crystal	space group	case	functional	remark	result	experimental value
O8Sc7	Fm-3m	-	DFT (r2SCAN)	-	incompressibility 170 GPa	-
TiSeS	P63mc	no spin	r2SCAN+rVV10	-	density 4.30 g/cm3; cohesive energy 4.92 eV/atom	-
lanthanum oxyselenide (La2O2Se)	I4/mmm	-	DFT (r2SCAN)	-	density 6.24 g/cm3; energy above the lowest-energy combination of other phases -113 meV per atom; cohesive energy 6.61 eV/atom	-
Cu2Li3NaSn2	P-4m2	-	DFT (r2SCAN)	-	total magnetic moment per atom 0.00 μB per atom	-
CaIr4Y	P63mc	-	DFT (r2SCAN)	-	total magnetic moment per atom 0.00 μB per atom	-
rhodium monotelluride (RhTe)	P4/nmm	-	vdW-DF-cx	-	total magnetic moment per atom 0.00 μB per atom	-
palladium silicide (Pd2Si)	Pnma	-	r2SCAN, from the Fermi surface	-	mean plasma frequency 4.24 eV	Pd2Si (P-62m): plasma energy 2.8 eV (Drude fit to optical constants)
cubic antiperovskite Ca3GeO	-	(100) face	r2SCAN+rVV10	may be polar	surface formation energy 1.21 J m-2	-
S8Sc4Sn	C2/m	(201) face	DFT (r2SCAN)	-	VBM depth below vacuum 6.61 eV	-
Mo4N3Ti	Cccm	-	DFT (LDA)	-	computed band gap 0.00 eV	-
B2NiO6Ru	R-3	-	r2SCAN+U	-	heat of formation -1.94 eV/atom	-
Ge24Se5	Imm2	temperature: 300	DFT (r2SCAN)	without scattering by electrons; metallic, and in good metals electrons carry most of the heat; the lattice part leaves out scattering by electrons, so may be too high	lattice contribution to the thermal conductivity at 300 K (directional average, single isotope per element, r2SCAN + BTE) 4.39 W/m-K	-
In8PbSn2	I4/mmm	-	DFT (PBEsol)	-	cell volume per atom 26.2 Å3/atom	-
NbTe3	Cmcm	-	vdW-DF3-opt2	-	total magnetic moment per atom 0.00 μB per atom	-
Ag2B4O7	Fdd2	temperature: 300	Boltzmann equation in r2SCAN	-	r2SCAN BTE lattice thermal conductivity at 300 K, averaged over x, y and z 0.96 W/m-K; lowest directional κL at 300 K (r2SCAN, phonon BTE) 0.65 W/m-K; highest-to-lowest directional ratio of lattice thermal conductivity κl at 300 K obtained by solving the BTE with r2SCAN force constants 1.84; mean relative phonon linewidth at 300 K (r2SCAN) 7.5 %; relative coherence contribution to the lattice thermal conductivity at 300 K (r2SCAN) 65 %	-
K2MgSi2Ti	P-4m2	temperature: 300	PET-MAD, anharmonic (SCPH), on a structure that the potential relaxed and DFT didn't	-	σ^A (300 K, SCPH, MLIP, no zero-point motion) 0.19	-
Pt6Sc2Zn11	R-3m	-	DFT (r2SCAN)	-	cell volume per atom 15.3 Å3/atom	-
NaNb2CO2	P63/mmc	spin-orbit: if heavy	r2SCAN with the coupling to phonons	-	electronic heat capacity coefficient calculated with r2SCAN, after any correction for spin-orbit interaction 4.47 mJ/(mol K²)	-
AgAlCuSe4Zn	I-4	-	r2SCAN+rVV10, from the optical spectrum	-	plasma frequency of the conduction electrons 2.24 eV	-
Cu2Ga4Bi	I4/mmm	-	DFT (PBEsol)	-	heat of formation -0.04 eV/atom	-
Rh13Ag3In14	P4/mmm	-	Meep, on r2SCAN	-	dense L/S contrast of the mask 98.3 %; mask's best-focus shift between two pitches 6.0 nm	-
CsF14NO2W2	Pa-3	-	hybrid DFT (HSE06)	-	computed lowest direct bandgap 5.71 eV	-
CaPb4Se5	I4/m	-	r2SCAN+rVV10	-	heat of formation -0.99 eV/atom	-
La2Ni2O5	C2/c	-	r2SCAN+U	-	shear modulus 41 GPa; modulus of elasticity in tension 111 GPa	-
AlCuGeN4Si	Pc	-	r2SCAN, of the electrons alone, at long wavelengths	-	index of refraction 2.315; refractive index anisotropy (Δn) 0.018	-
silicon carbide (SiC)	R-3m	-	HSE06 with spin-orbit coupling where it matters, averaged at 300 K, over all directions	-	average hole effective mass (HSE06) 1.07 m_0	SiC (6H, P63mc): hole mass 1 m_e
luzonite-type Ga3InN4	-	-	r2SCAN+rVV10	-	shear modulus 91 GPa; modulus of elasticity in tension 235 GPa	-
GaAl2C	P63/mmc	-	DFT (r2SCAN)	-	total magnetic moment per atom 0.00 μB per atom	-
N26Sc20Zr7	R3m	-	DFT (PBEsol)	-	shear modulus 167 GPa; modulus of elasticity in tension 400 GPa	-
MoO4Ta	I41md	temperature: 300	r2SCAN+U	without scattering by spins	r2SCAN+U Boltzmann-transport lattice thermal conductivity κl along the highest-κ direction at 300 K 18.81 W/m-K; average lattice thermal conductivity of the isotopically pure crystal at 300 K (BTE, r2SCAN+U) 16.07 W/m-K; lattice thermal conductivity along the a axis at 300 K from the Boltzmann transport equation with r2SCAN+U 14.33 W/m-K; b-axis κL at 300 K from the phonon BTE with r2SCAN+U 14.33 W/m-K; κph ∥ c (300 K, BTE, r2SCAN with Hubbard U) 18.81 W/m-K	-
Mg3S4V	Pm-3m	(210) face	r2SCAN+rVV10	-	surface formation energy 0.97 J m-2	-
AlCaLiN2	P21/c	-	r2SCAN+rVV10	-	total magnetic moment per atom 0.00 μB per atom	-